Calculated properties

1. molybdenum trioxide in P1, triclinic, non-spin-polarized: r²SCAN+rVV10 atomic volume 14 Å³/atom; vs experiment: MoO3 (Pnma): volume = 12.68 Å³/atom (293 K, diffraction)
2. WTa4GeC4 in P-6m2, hexagonal: DFT-r2SCAN atomic volume 12 Å³/atom